Simulation summary

formula	space group	measured	theory	remark	highest phonon wavenumber at q = 0 (without LO–TO splitting) [cm-1]
alpha-rubidium azide	-	highest zone-centre phonon = 2008 cm⁻¹ (infrared)	r2SCANh	without LO-TO splitting	2127
MgHgS2	I-42d	-	HSEsol	without LO-TO splitting	360
CdBeS2	Pna21	-	r2SCANh	without LO-TO splitting	561
ZnScGaO₄	R3m, no. 160	-	DFT-r2SCAN	without LO-TO splitting	665